{"compound": "fluorite-type F2Pb", "method": "HSE06", "E_f [eV/atom]": -2.40, "expt.": "formation enthalpy = -675.99 kJ/mol (beta, 298.15 K)"}
{"compound": "tetragonal Ag2Cl6Ti", "space_group": "#136", "method": "r²SCAN+U+rVV10", "magnetic moment per atom [μB/atom]": 0.00}
{"compound": "orthorhombic Ac2S4SeTi", "space_group": "#26", "method": "r²SCAN+rVV10", "volumetric mass density [g/cm3]": 6.18, "cohesive energy [eV/atom]": 5.56}
{"compound": "monoclinic Br3OPa", "space_group": "#12", "method": "r²SCAN+rVV10", "volume per atom [Å^3/atom]": 28.8, "expt.": "volume = 27.98 Å³/atom (diffraction)"}
{"compound": "monoclinic AlB2O6Y", "space_group": "#15", "method": "r2SCAN", "shear elastic modulus [GPa]": 143.7, "Young modulus [GPa]": 355}
{"compound": "Ba2C2S", "space_group": "P4/nmm", "method": "r2SCAN", "E_f [eV/atom]": -1.01}
{"compound": "PrBi2", "space_group": "Cmce", "method": "r2SCAN", "remark": "4f moments left out", "magnetic moment per atom [μB/atom]": 0.00}
{"compound": "monoclinic K2O10S3", "space_group": "#5", "method": "r2SCAN", "volume per atom [Å^3/atom]": 15.6}
{"compound": "rhombohedral O3PbSn", "space_group": "#148", "method": "r²SCAN+rVV10", "volumetric mass density [g/cm3]": 7.58, "cohesive energy [eV/atom]": 4.69, "expt.": "O3PbSn (phase not stated): density = 8.1 g/cm³"}
{"compound": "monoclinic Cl4CuRb", "space_group": "#15", "method": "r²SCAN+rVV10", "volume per atom [Å^3/atom]": 25.6}
{"compound": "monoclinic AgAlO6Si2", "space_group": "#15", "method": "PBE", "volume per atom [Å^3/atom]": 10.8}
{"compound": "tetragonal Ge3LaPt", "space_group": "#107", "method": "r2SCAN", "volume per atom [Å^3/atom]": 20.3}
{"compound": "BaAl2O4", "space_group": "R3", "method": "r2SCAN", "volumetric mass density [g/cm3]": 3.80, "cohesive energy [eV/atom]": 6.20, "expt.": "BaAl2O4 (P63): density = 3.99 g/cm³"}
{"compound": "trigonal CN3U5", "space_group": "#156", "method": "r2SCAN", "volume per atom [Å^3/atom]": 15.2}
{"compound": "rhombohedral Al3Co8Mn5", "space_group": "#166", "method": "r2SCAN", "remark": "the magnetic order is undecided", "largest site-resolved magnetic moment [μB]": 3.24, "magnetization [T]": 0.26, "magnitude of the spin polarisation of the Fermi-level density of states [%]": 4, "energetic preference for ferromagnetism over the lowest-lying alternative ordering [meV per magnetic atom]": -3}
{"compound": "chalcopyrite CuSe2Tl", "method": "r²SCAN+rVV10", "magnetic moment per atom [μB/atom]": 0.00}